Computed values

formula; symmetry; case; experiment; method; result
ordered Si0.5Sn0.5; P3m1, No. 156; -; -; DFT (LDA); cell volume per atom 26 Å³/atom
Mg2AgBr5; Cmcm, No. 63; -; -; r2SCAN+D3(BJ); cell volume per atom 27 Å³/atom
LaGaO3; Pm-3m; -; LaGaO3 (Pnma): band gap 4.4 eV; DD-RSH-CAM; calculated E_gap 5.5 eV
MgCd3Se3Te; Pmm2, No. 25; -0.5% (001) biaxial strain; -; hybrid DFT (HSE06); calculated E_gap 0.0 eV